Within r2SCAN, harmonic, tetragonal Be2SbI (space group I-42d) is found to have a lowest Γ-point optical phonon frequency (r2SCAN, negative if imaginary) of 89 1/cm, a largest vibrational wavenumber at the Brillouin-zone centre (r2SCAN, LO shift omitted) of 586 1/cm, a lowest r2SCAN vibrational frequency among modes that double the unit cell (negative for an imaginary mode) of 61 1/cm, a r2SCAN most negative phonon frequency (0 if no imaginary modes) of 0 1/cm, a highest r2SCAN phonon frequency of 589 1/cm and a mean vibrational frequency from the r²SCAN functional of 243 1/cm.
Within r2SCAN, harmonic, tetragonal Ti2HfO6 (space group I41/amd) is found to have a lowest Γ-point optical phonon frequency (r2SCAN, negative if imaginary) of -123 1/cm, a largest vibrational wavenumber at the Brillouin-zone centre (r2SCAN, LO shift omitted) of 715 1/cm, a lowest r2SCAN vibrational frequency among modes that double the unit cell (negative for an imaginary mode) of -123 1/cm, a r2SCAN most negative phonon frequency (0 if no imaginary modes) of -123 1/cm and a highest r2SCAN phonon frequency of 871 1/cm.
Within r2SCAN+rVV10, harmonic, tetragonal LiNa2CN2 (space group P4/nmm) is found to have a lowest Γ-point optical phonon frequency (r2SCAN, negative if imaginary) of -32 1/cm, a largest vibrational wavenumber at the Brillouin-zone centre (r2SCAN, LO shift omitted) of 2151 1/cm, a lowest r2SCAN vibrational frequency among modes that double the unit cell (negative for an imaginary mode) of -29 1/cm, a r2SCAN most negative phonon frequency (0 if no imaginary modes) of -32 1/cm and a highest r2SCAN phonon frequency of 2151 1/cm.
Within r2SCAN+rVV10, harmonic, Ba3HgTe3 (space group P4/nmm) is found to have a lowest Γ-point optical phonon frequency (r2SCAN, negative if imaginary) of 15 1/cm, a largest vibrational wavenumber at the Brillouin-zone centre (r2SCAN, LO shift omitted) of 128 1/cm, a lowest r2SCAN vibrational frequency among modes that double the unit cell (negative for an imaginary mode) of 7 1/cm, a r2SCAN most negative phonon frequency (0 if no imaginary modes) of 0 1/cm, a highest r2SCAN phonon frequency of 139 1/cm and a mean vibrational frequency from the r²SCAN functional of 74 1/cm.
Within r2SCAN+rVV10, harmonic, orthorhombic AcTe3 (space group Cmcm) is found to have a lowest Γ-point optical phonon frequency (r2SCAN, negative if imaginary) of 29 1/cm, a largest vibrational wavenumber at the Brillouin-zone centre (r2SCAN, LO shift omitted) of 132 1/cm, a lowest r2SCAN vibrational frequency among modes that double the unit cell (negative for an imaginary mode) of 13 1/cm, a r2SCAN most negative phonon frequency (0 if no imaginary modes) of 0 1/cm, a highest r2SCAN phonon frequency of 136 1/cm and a mean vibrational frequency from the r²SCAN functional of 89 1/cm.
As measured, CaO (Fm-3m) has a highest zone-centre phonon of 295 cm⁻¹ (infrared dielectric response). Within r2SCAN, harmonic, B2 CaO (at: M) is found to have a lowest Γ-point optical phonon frequency (r2SCAN, negative if imaginary) of 153 1/cm, a largest vibrational wavenumber at the Brillouin-zone centre (r2SCAN, LO shift omitted) of 153 1/cm, a lowest r2SCAN vibrational frequency among modes that double the unit cell (negative for an imaginary mode) of -128 1/cm, a r2SCAN most negative phonon frequency (0 if no imaginary modes) of -128 1/cm, a highest r2SCAN phonon frequency of 540 1/cm and a frequency of the lowest phonon branch at M calculated with the r²SCAN functional (negative values denote imaginary frequencies) of -128 1/cm.
NdCoSi (space group P4/nmm) was studied in r2SCAN+rVV10, harmonic, where its lowest Γ-point optical phonon frequency (r2SCAN, negative if imaginary) equals 106 1/cm, its largest vibrational wavenumber at the Brillouin-zone centre (r2SCAN, LO shift omitted) equals 390 1/cm, its lowest r2SCAN vibrational frequency among modes that double the unit cell (negative for an imaginary mode) equals 40 1/cm, its r2SCAN most negative phonon frequency (0 if no imaginary modes) equals 0 1/cm, its highest r2SCAN phonon frequency equals 413 1/cm and its mean vibrational frequency from the r²SCAN functional equals 229 1/cm.
pyrochlore Ti2Lu2O7 was studied in r2SCAN, harmonic, where its lowest Γ-point optical phonon frequency (r2SCAN, negative if imaginary) equals -18 1/cm, its largest vibrational wavenumber at the Brillouin-zone centre (r2SCAN, LO shift omitted) equals 802 1/cm, its lowest r2SCAN vibrational frequency among modes that double the unit cell (negative for an imaginary mode) equals -11 1/cm, its r2SCAN most negative phonon frequency (0 if no imaginary modes) equals -18 1/cm and its highest r2SCAN phonon frequency equals 831 1/cm.
triclinic CrIn14Ge6S28 (space group P-1) was studied in harmonic phonons (r2SCAN, with PBEsol+U's Born charges), where its lowest Γ-point optical phonon frequency (r2SCAN, negative if imaginary) equals 26 1/cm, its largest vibrational wavenumber at the Brillouin-zone centre (r2SCAN, LO shift omitted) equals 337 1/cm, its lowest r2SCAN vibrational frequency among modes that double the unit cell (negative for an imaginary mode) equals 21 1/cm, its r2SCAN most negative phonon frequency (0 if no imaginary modes) equals 0 1/cm, its highest r2SCAN phonon frequency equals 343 1/cm and its mean vibrational frequency from the r²SCAN functional equals 176 1/cm.
Experimentally, MoBi2O6 (gamma, Pca21) has a highest zone-centre phonon of 853 cm⁻¹ (powder, Raman). Within r2SCAN+rVV10, harmonic, monoclinic MoBi2O6 (space group P21) is found to have a lowest Γ-point optical phonon frequency (r2SCAN, negative if imaginary) of 42 1/cm, a largest vibrational wavenumber at the Brillouin-zone centre (r2SCAN, LO shift omitted) of 904 1/cm, a lowest r2SCAN vibrational frequency among modes that double the unit cell (negative for an imaginary mode) of 22 1/cm, a r2SCAN most negative phonon frequency (0 if no imaginary modes) of 0 1/cm, a highest r2SCAN phonon frequency of 914 1/cm and a mean vibrational frequency from the r²SCAN functional of 315 1/cm.
trigonal Hf6Ba2N9 (space group P-31m) was studied in r2SCAN, harmonic, where its lowest Γ-point optical phonon frequency (r2SCAN, negative if imaginary) equals 69 1/cm, its largest vibrational wavenumber at the Brillouin-zone centre (r2SCAN, LO shift omitted) equals 619 1/cm, its lowest r2SCAN vibrational frequency among modes that double the unit cell (negative for an imaginary mode) equals 35 1/cm, its r2SCAN most negative phonon frequency (0 if no imaginary modes) equals 0 1/cm, its highest r2SCAN phonon frequency equals 661 1/cm and its mean vibrational frequency from the r²SCAN functional equals 325 1/cm.
orthorhombic La4NaK3O8 (space group Pmm2) was studied in r2SCAN, harmonic, where its lowest Γ-point optical phonon frequency (r2SCAN, negative if imaginary) equals 31 1/cm, its largest vibrational wavenumber at the Brillouin-zone centre (r2SCAN, LO shift omitted) equals 471 1/cm, its lowest r2SCAN vibrational frequency among modes that double the unit cell (negative for an imaginary mode) equals 15 1/cm, its r2SCAN most negative phonon frequency (0 if no imaginary modes) equals 0 1/cm, its highest r2SCAN phonon frequency equals 495 1/cm and its mean vibrational frequency from the r²SCAN functional equals 215 1/cm.